We ran DFT-PBEsol on trigonal AgGaSeTe (P3m1) (uniaxial strain ε = -0.8% along [0001]) and found that its unit-cell parameter a is 3.854 angstrom, its unit-cell edge length c is 6.821 angstrom, its crystal density is 7.271 g/cc, its mean NN distance is 2.754 angstrom, its shortest Ag–neighbor distance in the first coordination shell is 2.802 angstrom and its maximum first-shell bond length around silver is 3.185 angstrom. We ran DFT (LDA) on B2 NaI and found that its me* is 0.23 m₀. We ran DFT-PBEsol on wurtzite AlSb and found that its elastic stiffness coefficient c33 is 110.0 GPa and its elastic stiffness coefficient c44 is 22.56 GPa. We ran DFT (LDA) on rhombohedral InB₃N₂As₂ (R3m) (under 16 GPa pressure) and found that its V/N is 11 Å³ per atom. We ran HSE06@PBE on orthorhombic BaSnZr₂O₆ (Pmm2) and found that its calculated energy band gap is 4.2 eV. We ran EAM (force field) on tetragonal PtNiCu₆ (P4/mmm) (remark: without LO-TO splitting) and found that its highest-frequency Γ mode without LO–TO splitting is 287 cm⁻¹. When rhombohedral AgCu₃Ni₂Sn₂ (R3m) is calculated with DFT-PBE, the N(E) within ~0.2 eV of EF is 0.414 states/eV per atom. We ran rSCAN on MgZnSe2 (P3m1) and found that its me* is 0.17 m₀. When trigonal SnSi₅C₆ (P3m1) ((0001) biaxial strain, ε = +0.75%) is calculated with GFN1-xTB (tight binding), the calculated energy band gap is 1.9 eV. We ran MACE-MPA-0 (machine-learned potential) on orthorhombic TaNb₃C₄ (Imm2) and found that its lowest zone-center optical phonon frequency (negative if imaginary) is 114.3 cm⁻¹. When CuPt-ordered InGaP₂ (uniaxial strain ε = +1.5% along [0001]) is calculated with PET-OMat-S (machine-learned potential), the lowest zone-center optical phonon frequency (negative if imaginary) is 60.14 cm⁻¹. We ran GFN1-xTB (tight binding) on orthorhombic Ga₄PAs₂Sb (Pmm2) and found that its Hill shear modulus is 29.73 GPa, its isotropic Young's modulus in the Voigt–Reuss–Hill (VRH) scheme is 76.45 GPa, its ν_VRH is 0.286, its empirically estimated Vickers hardness is 4.489 GPa, its longitudinal wave speed cL in a polycrystal is 4.508 km/s and its polycrystalline shear wave velocity is 2.469 km/s. We ran DFT-r2SCAN on ZrC (P63mc) and found that its crystal density is 5.223 g/cc, its mean NN distance is 2.195 angstrom, its unit-cell parameter a is 3.631 angstrom, its unit-cell edge length c is 22.99 angstrom and its ⟨d⟩ from the Zr site to its 4 NNs is 2.202 angstrom. As measured, ZrC (cubic, Fm-3m) has a density of 6.73 g/cm³ (293 K). When L10 FePt (P4/mmm) ((001) biaxial strain, ε = -1.6%) is calculated with WC, the N(E) within ~0.2 eV of EF is 0.616 states/eV per atom, the Fermi velocity averaged over the Fermi surface is 5.223 10⁵ m/s, the DOS spin polarization near EF is -31.62 %, the largest local magnetic moment (spin contribution) is 2.788 μ_B, the strain energy is 8.459 meV atom⁻¹ and the average in-plane normal stress (+ tensile, − compressive) is -6.476 GPa. As measured, FePt (P4/mmm) has an ordered moment of 2.8 μB (for Fe, by neutron diffraction, on a bulk sample). We ran MACE-MPA-0 (machine-learned potential) on tetragonal HfZr₂NbO₈ (I-4) and found that its V/N is 12 Å³ per atom. We ran rigid-ion Morse (force field) on orthorhombic SnSiO₄ (Pmma) and found that its Hill shear modulus is 22.04 GPa, its isotropic Young's modulus in the Voigt–Reuss–Hill (VRH) scheme is 61.49 GPa, its ν_VRH is 0.395, its longitudinal wave speed cL in a polycrystal is 6.971 km/s, its polycrystalline shear wave velocity is 2.909 km/s and its elastic Debye temperature θD is 347.6 K. We ran PET-OMAD-S (machine-learned potential) on A15 Nb₃Ir (under biaxial strain of +2.4% in the (001) plane, other dimensions fixed) and found that its strain energy is 27.69 meV atom⁻¹ and its average in-plane normal stress (+ tensile, − compressive) is 10.54 GPa. We ran PBE+D3(BJ) on Hf2ZrS2Se4 (Cm) and found that its formation energy from the elements is -1.5 eV per atom. When hexagonal close-packed Ir (under 20 GPa pressure) is calculated with PET-OMat-S (machine-learned potential), the V/N is 14 Å³ per atom. Measurements on Ir (Fm-3m) at ambient pressure find a volume of 14.15 Å³/atom (diffraction). We ran DFT-PBE on orthorhombic Ho₃Mn₄Sn₄ (Immm) and found that its unit-cell parameter a is 3.642 angstrom, its lattice parameter b is 4.580 angstrom and its unit-cell edge length c is 28.88 angstrom. When a sheet of NbCoTe2 (+1% biaxial strain in its plane) is calculated with DFT-PBEsol, the strain energy is 2.234 meV atom⁻¹ and the mean in-plane stress (σxx + σyy)/2 (negative in compression) is 1.196 N/m. We ran PET-OMat-S (machine-learned potential) on rhombohedral In₄PAs₃ (R3m) and found that its elastic stiffness coefficient c44 is 23.53 GPa, its ν_VRH is 0.272, its empirically estimated Vickers hardness is 4.084 GPa, its longitudinal wave speed cL in a polycrystal is 4.095 km/s, its polycrystalline shear wave velocity is 2.292 km/s and its elastic Debye temperature θD is 247.7 K. We ran DFT-r2SCAN on tetragonal Ti₂TaNbRu₄ (P4/mmm) and found that its V/N is 15 Å³ per atom. When trigonal MoNbN (P3m1) is calculated with DFT-PBEsol, the V/N is 13 Å³ per atom. We ran r²SCAN+rVV10 on monoclinic Re₂WTiTe₈ (Pm) (under 0.5 GPa pressure) and found that its calculated energy band gap is 0.0 eV. When orthorhombic MgInGaO₄ (Imma) is calculated with DFT-PBEsol, the polycrystalline shear wave velocity is 3.475 km/s and the elastic Debye temperature θD is 510.6 K. When W2MoO9 (P4/mmm) (at 10 GPa) is calculated with DFT-PBE, the N(E) within ~0.4 eV of EF is 0.089 states/eV per atom. When monoclinic Al₄PAs₂Sb (Pm) is calculated with DFT-PBEsol, the V/N is 24 Å³ per atom. We ran DFT-PBE on HfMoCN (P3m1) and found that its V/N is 11 Å³ per atom. When Cs2AgSbI6 (P4/mmm) (-1.5% uniaxial strain along [110]) is calculated with DFT-PBE, the unit-cell parameter a is 6.034 angstrom, the unit-cell edge length c is 12.47 angstrom, the crystal density is 4.599 g/cc, the mean NN distance is 3.220 angstrom, the shortest Cs–neighbor distance in the first coordination shell is 4.025 angstrom and the maximum first-shell bond length around cesium is 4.351 angstrom. When trigonal In₈N₅P₃ (P3m1) ((0001) biaxial strain, ε = +1.5%) is calculated with PET-OMat-S+D3(BJ) (machine-learned potential), the V/N is 19 Å³ per atom. We ran PBE+D3(BJ) on Hf4S5Te3 (Pm) (+3% uniaxial strain along [010]) and found that its N(E) within ~0.4 eV of EF is 0.111 states/eV per atom, its strain energy is 5.715 meV atom⁻¹ and its uniaxial normal stress (compression negative) is 2.746 GPa.